{"compound": "InSi2VO8", "space_group": "I-4m2", "method": "PBEsol", "effective mass of electrons [m_0]": 2.00}
{"compound": "Ge2Si3", "space_group": "C2/m", "system": "-2.4% biaxial strain in the (001) plane", "method": "Tersoff (force field)", "volume [Å³ per atom]": 20.4}
{"compound": "Mo4N3", "space_group": "I4/mmm", "method": "SevenNet-0 (machine-learned potential)", "volume [Å³ per atom]": 11.3}
{"compound": "LiBGeO4", "space_group": "I-4", "system": "-2.4% isotropic strain within the (001) plane", "method": "PBEsol", "softest optical mode frequency at q = 0 (negative if unstable) [1/cm]": 230.8}
{"compound": "15R-carborundum", "space_group": "R3m", "system": "-1.2% isotropic strain within the (0001) plane", "method": "Vashishta (force field)", "volume [Å³ per atom]": 10.1, "experimental value": "unstrained SiC (P3m1): volume 10.34 Å³/atom (diffraction)"}
{"compound": "Mn2FeNi", "space_group": "P4/mmm", "system": "-0.75% biaxial strain in the (100) plane", "method": "PBEsol", "net magnetization [Bohr magnetons per atom]": 1.84}
{"compound": "Co4AlGe", "space_group": "P-6m2", "method": "PBE", "near-Fermi-level density of states (DOS, window half-width ≈ 0.2 eV) [states/eV per atom]": 1.604, "electron spin polarization in an energy window around EF [%]": -63.30, "maximum site-projected spin moment [μ_B]": 1.058}
{"compound": "AuCu3-type Pd3Mg", "method": "revPBE", "volume [Å³ per atom]": 16.0}
{"compound": "Rb3MoI6", "space_group": "Fm-3m", "system": "under 15 GPa", "method": "PET-OMat-S (machine-learned potential)", "volume [Å³ per atom]": 32.2}
{"compound": "In3As2Sb", "space_group": "Imm2", "method": "PBE", "remark": "doubtful: it includes the strain energy of another functional's geometry", "E_f [eV/atom]": -0.19}
{"compound": "CaCu2O2", "space_group": "I4_1/amd", "system": "[110]–[001] shear strain: +1.5%", "method": "PBE+D3", "ΔE vs. the undeformed cell [meV per atom]": 0.292, "shear stress τ [GPa]": 0.438}
{"compound": "KCo2Hg9", "space_group": "P6/mmm", "method": "PET-OMat-S (machine-learned potential)", "elastic tensor component C44 [GPa]": 13.75}